First-principles data

[LDA] Rb2CaCdF6 (Fm-3m), Hg_Cd center, 1/4 substitution: theoretical widest gap near the Fermi level = 3.663 eV, theoretical gap between filled and empty levels = 3.663 eV
[B1WC] cubic perovskite BaZrO3, Cr_Zr center, 25% Cr-doped: theoretical widest gap near the Fermi level = 2.307 eV, theoretical gap between filled and empty levels = 0.000 eV, net spin moment of the cell = 2 μB, largest spin moment on one atom = 2.130 μB; vs lab value: undoped BaZrO3 (Pm-3m): band gap 5.02 eV (powder, diffuse reflectance)
[HSE06] α-TeO2 (P41212), Li_Te center, 6.25% Li-doped: theoretical widest gap near the Fermi level = 1.817 eV, theoretical gap between filled and empty levels = 1.223 eV, net spin moment of the cell = 1 μB, largest spin moment on one atom = 0.189 μB; vs lab value: undoped TeO2 (P43212): band gap 3.69 eV (powder, 295 K, diffuse reflectance)
[LDA] PtS (P42/mmc): theoretical widest gap near the Fermi level = 0.309 eV, theoretical gap between filled and empty levels = 0.309 eV; vs lab value: band gap 0.64 eV (tetragonal, B17, polycrystal, thermal gap, p-type)
[evGW0@PBEsol] Cs2PdI2Cl4 (I4/mmm), I_Cl (q = 0) center, calculated in a cell of 36 atoms: theoretical widest gap near the Fermi level = 1.536 eV, theoretical gap between filled and empty levels = 1.536 eV
[HSE06] stillwellite-type SrBPO5, v_O (q = 0) center (next to 1 B and 1 P), calculated in a cell of 24 atoms: theoretical widest gap near the Fermi level = 6.544 eV, theoretical gap between filled and empty levels = 6.544 eV
[sX-LDA] NaTi2Cl6 (P-31m) (remark: doubtful): theoretical widest gap near the Fermi level = 1.884 eV
[r2SCAN] KNaMg2P2 (P4mm), K_Na (q = 0) center, calculated in a cell of 24 atoms: theoretical widest gap near the Fermi level = 2.046 eV, theoretical gap between filled and empty levels = 2.046 eV
[HSE06] Zn5Se4Te (Imm2), neutral Zn interstitial, 30-atom cell: theoretical widest gap near the Fermi level = 1.161 eV, theoretical gap between filled and empty levels = 0.801 eV
[HISS] K2PbO3 (Cmc21), Bi_Pb center, 1/6 substitution: theoretical widest gap near the Fermi level = 1.650 eV, theoretical gap between filled and empty levels = 1.265 eV, net spin moment of the cell = 1 μB, largest spin moment on one atom = 0.220 μB
[optB88-vdW] Ba2Ag2Se3 (P-1), v_Se (q = 0) center (3-fold site), calculated in a cell of 28 atoms: theoretical widest gap near the Fermi level = 1.452 eV, theoretical gap between filled and empty levels = 1.452 eV
[HSE06] CsFeCl4 (Pnma): theoretical widest gap near the Fermi level = 3.550 eV, theoretical gap between filled and empty levels = 3.550 eV, largest spin moment on one atom = 3.897 μB
[LDA] Cs2Al2P2S (C2/m): theoretical widest gap near the Fermi level = 1.719 eV, theoretical gap between filled and empty levels = 1.719 eV
[DSH] K2ScTlCl6 (R3), Ba_K center (site 1 of 2), 1/8 substitution: theoretical widest gap near the Fermi level = 5.282 eV, net spin moment of the cell = 1 μB, largest spin moment on one atom = 0.228 μB
[r2SCAN0] AgCuCdGeSe4 (I-4), Au_Ag center, 1/4 substitution: theoretical widest gap near the Fermi level = 1.646 eV, theoretical gap between filled and empty levels = 1.646 eV
[HISS] Mg2CdHgSe4 (P3m1): theoretical widest gap near the Fermi level = 1.735 eV, theoretical gap between filled and empty levels = 1.735 eV
[PBEsol] Tl4Br3At (Cmmm), Pb_Tl center (next to 2 At and 4 Br), 1/16 substitution: theoretical widest gap near the Fermi level = 1.459 eV, theoretical gap between filled and empty levels = 0.000 eV
[r2SCAN] Ga3Al4P6As (R3m), v_Al (q = 0) center (site 4 of 4), calculated in a cell of 42 atoms (remark: doubtful: the moment doesn't fit the electron count, so bands are partly filled on this k-mesh): theoretical widest gap near the Fermi level = 0.863 eV, theoretical gap between filled and empty levels = 0.000 eV
[r2SCAN+rVV10] 15R-SiC, Ag_Si center (site 2 of 5), 1/20 substitution: theoretical widest gap near the Fermi level = 0.609 eV, theoretical gap between filled and empty levels = 0.000 eV; vs lab value: undoped SiC (15R, R3m): band gap 3.0 eV (indirect)
[OFR2] H2MnPO5 (C2/c) (remark: not the ground state): theoretical widest gap near the Fermi level = 1.032 eV, theoretical gap between filled and empty levels = 1.032 eV
[DD-r2SCANH] orthorhombic CaSnO3: theoretical widest gap near the Fermi level = 5.447 eV, theoretical gap between filled and empty levels = 5.447 eV; vs lab value: band gap 4.6 eV (powder, diffuse reflectance)
[HSE06] BaMgSi (Pnma), v_Si (q = 0) center, calculated in a cell of 24 atoms: theoretical widest gap near the Fermi level = 0.393 eV, theoretical gap between filled and empty levels = 0.022 eV
[RS-DDH] MgTl2Cl4 (C2/m), O_Cl center (2-fold site), 5% O-doped (remark: doubtful): theoretical widest gap near the Fermi level = 2.452 eV
[DD-r2SCANH] TlInBr3 (R3): theoretical widest gap near the Fermi level = 2.608 eV, theoretical gap between filled and empty levels = 2.608 eV
[rVV10] Pb4S3Se (P2/m): theoretical widest gap near the Fermi level = 0.369 eV, theoretical gap between filled and empty levels = 0.369 eV
[vdW-DF3-opt2] InGaS3 (P61): theoretical widest gap near the Fermi level = 2.019 eV, theoretical gap between filled and empty levels = 2.019 eV; vs lab value: band gap 2.73 eV (imaging spectroscopic ellipsometry)
[HISS] Cd4ZnS4Te (Cm) (remark: doubtful): theoretical widest gap near the Fermi level = 0.860 eV
[r2SCAN+rVV10] orthorhombic CuGeO3 (Pmma), As_O center (3-fold site), 1/18 substitution (remark: not the ground state; doubtful: the moment doesn't fit the electron count, so bands are partly filled on this k-mesh): theoretical widest gap near the Fermi level = 0.846 eV, theoretical gap between filled and empty levels = 0.000 eV; vs lab value: undoped CuGeO3 (Pmma): optical gap 3.5 eV (roughly, at an unstated temperature, from the absorption edge)
[HSE06] InCdBr3 (Pnma): theoretical widest gap near the Fermi level = 3.051 eV, theoretical gap between filled and empty levels = 3.051 eV
[HSE06] hexagonal GaN: theoretical widest gap near the Fermi level = 3.200 eV, theoretical gap between filled and empty levels = 3.200 eV; vs lab value: band gap 3.36 eV (hexagonal, 300 K)
[N12-SX] Ga3AlP4 (P3m1): theoretical widest gap near the Fermi level = 2.290 eV, theoretical gap between filled and empty levels = 2.290 eV
[HSE06] Rb2Zn3O4 (C2/c): theoretical widest gap near the Fermi level = 3.134 eV, theoretical gap between filled and empty levels = 3.134 eV